First-principles data

We ran GGA-PBEsol on tetragonal CdAl2Se4 in I-42m and found that its average volume per atom is 25.0 Å³ per atom. As measured, CdAl2Se4 (I-4) has a volume of 25.20 Å³/atom (diffraction).
When BaZrF6 in Cmme (+1.5% biaxial strain in the (001) plane) is calculated with PET-OMat-S (machine-learned potential), the average volume per atom is 15.8 Å³ per atom. In experiments on unstrained BaZrF6 (Cmme), the volume is 15.02 Å³/atom (293 K, diffraction).
When orthorhombic Mg2CdSe2Te in Cmc21 (uniaxial strain ∥ [100]: -2%) is calculated with WC, the average volume per atom is 29.1 Å³ per atom.
When Cd4ZnS4Te in Imm2 is calculated with GAM, the average volume per atom is 27.6 Å³ per atom.
When Cu2CdTiS2Se2 in Fmm2 is calculated with r2SCANh, the average volume per atom is 21.6 Å³ per atom.
We ran r²SCAN on tetragonal ordered Ba0.5Sr0.5WO4 in I-4m2 and found that its average volume per atom is 18.1 Å³ per atom.
When trigonal W2HfSi2C5 in P3m1 is calculated with GGA-PBEsol, the average volume per atom is 12.3 Å³ per atom.
When tetragonal BaMg2ZnGa in I4mm is calculated with HSE, the average volume per atom is 26.4 Å³ per atom.
When tetragonal Nb2VC3 in P4/mmm is calculated with r²SCAN, the average volume per atom is 10.6 Å³ per atom.
We ran HSE on trigonal Rh2In3 in P-3m1 and found that its average volume per atom is 19.1 Å³ per atom.
When L21 HfPd2Sn (+1.6% equibiaxial strain in (001)) is calculated with r2SCAN+D3(BJ)+SOC, the average volume per atom is 17.3 Å³ per atom.
When orthorhombic HfIrCu in Cmcm (-0.8% equibiaxial strain in (010)) is calculated with GGA-PBEsol, the average volume per atom is 15.7 Å³ per atom.